## Au$_{2}$Zn (P$\bar{3}$m1)
r2SCAN meta-GGA results
mean atomic volume: 16.5 Å^3/atom

## Ca4Ga6O13 (I-43m)
HSE06 hybrid DFT results
mean atomic volume: 15.8 Å^3/atom

## CaIr2Si2 (I4/mmm)
r2SCAN meta-GGA results
mean atomic volume: 16.7 Å^3/atom

## Ni2SnSb (Pmmn)
r2SCAN+rVV10 results
mean atomic volume: 16.8 Å^3/atom

## HoMn$_{2}$O$_{4}$ (P2/m)
r2SCAN+U results
mean atomic volume: 12.7 Å^3/atom

## LaGa$_{5}$Sn (P4/nmm)
r2SCAN meta-GGA results
mean atomic volume: 22.0 Å^3/atom

## Li$_{2}$VO$_{3}$(OH) (P2$_{1}$)
r2SCAN+rVV10 results
mean atomic volume: 10.5 Å^3/atom

## BaMg2Bi2 (P-3m1)
r2SCAN meta-GGA results
mean atomic volume: 34.3 Å^3/atom
experiment: volume 33.63 Å³/atom (diffraction)

## Nd$_{2}$ThO$_{4}$Te (P4/mmm)
HSE06 hybrid DFT results
mean atomic volume: 18.6 Å^3/atom

## BaLaCuTe$_{3}$ (Pnma)
r2SCAN meta-GGA results
mean atomic volume: 32.2 Å^3/atom
experiment: volume 32.60 Å³/atom (diffraction)

## Mg$_{8}$Be$_{8}$PbSn$_{15}$P$_{32}$ (P$\bar{4}$)
r2SCANh results
mean atomic volume: 22.2 Å^3/atom

## Co3ZnB (Pm-3m)
r2SCAN meta-GGA results
mean atomic volume: 11.0 Å^3/atom

## MgSi$_{2}$B$_{12}$ (Cmc2$_{1}$)
r2SCAN meta-GGA results
mean atomic volume: 9.4 Å^3/atom
experiment: MgSi2B12 (Pnma): volume 9.35 Å³/atom (diffraction)

## Ni$_{2}$Si$_{3}$ (P$\bar{3}$m1)
r2SCAN meta-GGA results
mean atomic volume: 12.4 Å^3/atom

## cubic perovskite BaRuO3 (Pm-3m)
r2SCAN meta-GGA results
mean atomic volume: 12.9 Å^3/atom
experiment: BaRuO3 (R-3m): volume 13.78 Å³/atom (diffraction)

## BiCu2SbS4 (Pmc21)
r2SCAN+D4 results
mean atomic volume: 21.0 Å^3/atom